Calculated properties

[BLYP] Zr₂CrTi₂Mn (space group Cmcm) (remark: doubtful: it includes the strain energy of another functional's geometry): energy of formation = 0.0 eV/atom
[DFT-PBEsol] ordered InP₀.₅As₀.₃₇₅Sb₀.₁₂₅ (space group P3m1), S_As (site 3 of 3), 1 out of 9: substitution energy = 0.0 eV
[DFT-HSE06] RbAuI4O12 (space group C2): calculated widest gap near the Fermi level = 3.808 eV, calculated gap between filled and empty levels = 3.808 eV; vs expt.: band gap = 2.5 eV
[PET-OMat-S (machine-learned potential)] ordered Mg₀.₅Hg₀.₂₅Zn₀.₂₅Se₀.₂₅S₀.₇₅ (space group Cm): volume = 24 Å³/atom
[DFT-r2SCAN] Mg2ZnCdS4 (space group Cm): volume = 22 Å³/atom
[TM] Hf₂Sn, (001)-oriented film, roughly 14 Å in thickness, outermost Hf sites occupied by Zr: work function = 3.8 eV
[r²SCAN+rVV10] TiNb₄(100) (space group C2/m), t_film = 13.4 Å: work function = 3.7 eV
[DFT-PBEsol] Mg5PdAg4, (101) film, about 13 Å thick ({510} on the underlying cubic axes), with Cu for the outermost Ag: mean distance to the nearest neighbour = 2.746 Å, height between the outermost atoms = 11.76 Å, distance from a replaced site to the nearest atom of the rest of the film = 2.568 Å